Simulation summary

Compound & Symmetry & System & Method & Remark & Result & measured \\
\hline
Ga₂Ag₂LaMg & P3̄m1 & - & DFT-PBEsol & - & cell volume per atom 20 Å3/atom & - \\
GaMg₃N₃ & P4/mmm & - & hybrid DFT (HSE06) & - & lowest optical-branch frequency at the BZ center (negative for an imaginary mode) 133.5 1/cm & - \\
Rh₃Zr₂Y & P4/mmm & - & hybrid DFT (HSE06) & - & cell volume per atom 19 Å3/atom & - \\
MgCaPH & R3̄m & under biaxial strain of -1% in the (112̄0) plane & DFT-PBEsol & without LO-TO splitting & highest optical phonon frequency at Γ 1132 1/cm & - \\
PbGe₄Si & P3m1 & - & optB88-vdW & doubtful: it includes the strain energy of another functional's geometry & formation energy from the elements 0.2 eV/atom & - \\
Ta₆CN₂ & P312 & - & PET-OMAD-S (machine-learned potential) & - & K_0 264 GPa & - \\
Sn₂MnCr₃ & P4mm & - & hybrid DFT (HSE06) & - & formation energy from the elements 1.2 eV/atom & - \\
ZnMgSSe & P4̄m2 & under biaxial strain of +3% in the (001) plane & DFT (r2SCAN) & - & cell volume per atom 23 Å3/atom & - \\
monoclinic Cu₂GeS₃ & Cc & under biaxial strain of +1% in the (010) plane & PET-OMat-S (machine-learned potential) & - & energy relative to the unstrained structure 1.552 meV atom⁻¹; avg. in-plane stress (+ = tension) 1.319 GPa & - \\
BaSiN₂ & Cmce & - & MS-PBEl & - & theoretical smallest direct gap 3.459 eV & band gap = 4.1 eV (powder, diffuse reflectance) \\
W₄NbSc & F4̄3m & - & hybrid DFT (HSE06) & doubtful: it includes the strain energy of another functional's geometry & formation energy from the elements 0.0 eV/atom & - \\
WAlLaO₆ & P312 & - & AM05 & - & CBM effective mass 1.17 m_e & - \\
CaSrGe₂Se₄ & P2/m & - & hybrid DFT (HSE06) & - & theoretical bandgap 2.0 eV & - \\
ordered NaBr₀.₂I₀.₈ & I4/mmm & - & DFT (r2SCAN) & - & cell volume per atom 32 Å3/atom & - \\
AuLaGe₂ & R3̄m & - & hybrid DFT (HSE06) & without LO-TO splitting & highest optical phonon frequency at Γ 185 1/cm & - \\
ScK₂Cl₅ & P4/mmm & - & DFT-PBEsol & - & c11 26.28 GPa; c12 2.27 GPa; c13 4.18 GPa; c33 63.01 GPa; c44 -2.86 GPa & - \\
AlWO₄ & C2/m & - & vdW-DF3-opt2 & - & theoretical smallest direct gap 1.181 eV & - \\
TlCu2InCl6 & R-3 & at 1 GPa & vdW-DF-cx & doubtful: it relaxed to a cell whose proportions differ from the given one's by over 8% & cell volume per atom 25 Å3/atom & - \\
Sn₂InNi₃ & P6/mmm & under biaxial strain of -3% in the (0001) plane & DFT (r2SCAN) & without LO-TO splitting & highest optical phonon frequency at Γ 284 1/cm & - \\
AlCuPdIr & F4̄3m & - & DFT (r2SCAN) & - & density of states within about 0.2 eV of the Fermi energy 0.356 states/eV per atom; average electron speed at the Fermi level 5.744 10⁵ m/s & - \\
LiEuSF & P4/nmm & - & SevenNet-l3i5 (machine-learned potential) & - & c44 32.22 GPa; Hill-averaged Poisson ratio 0.277; aggregate compressional wave velocity V_P 4.373 km/s; polycrystalline transverse sound velocity 2.429 km/s; elastic Debye temperature θ_D 310.7 K & - \\
AuKRbAs & P2₁/m & under biaxial strain of -1.5% in the (010) plane & DFT (r2SCAN) & without LO-TO splitting & highest optical phonon frequency at Γ 210 1/cm & - \\
HfMo5Ge2 & P-4m2 & - & PBEsol+DMFT & - & largest long-lived d-shell local moment in the paramagnetic state 0.114 μ_B; maximum instantaneous local moment of a d shell 1.755 μ_B; quasiparticle mass renormalization 1.100 & - \\
cubic ZnSe & - & shear strain of +3.38% between the [110] and [001] directions & hybrid DFT (HSE06) & - & theoretical bandgap 2.3 eV & unstrained ZnSe (F-43m): band gap = 2.8 eV (0 K) \\